Mn7Co3O16 (Pm) | r2SCAN+U | net magnetic moment μ 0.7 Bohr magnetons per atom
RuCr2RbO8 (C2/m) | DFT-r2SCAN | E_f -1.8 eV per atom
Sr2LuTaO6 (P21/c) | DFT-r2SCAN | net magnetic moment μ 0.0 Bohr magnetons per atom
AgI (P3121) | r2SCAN+rVV10 | volume per atom 31 A^3/atom [expt.: AgI (P6mm): volume 34.45 Å³/atom (diffraction)]
TlGe3TaO9 (P-6c2) | r2SCAN+rVV10 | volume per atom 15 A^3/atom [expt.: volume 15.50 Å³/atom (diffraction)]
Ba2OsH6 (P-3m1) | DFT-PBE | net magnetic moment μ 0.0 Bohr magnetons per atom
Na5VO8S (Pmn21) | DD-r2SCANH | calculated E_gap 8.7 eV
Pt3Zr5 (P63/mcm) | DFT-PBE | ρ 10.77 g/cm³ | energy relative to competing phases 23 meV atom⁻¹ | cohesive energy 6.78 eV per atom | DOS at E_F 1.15 per eV per atom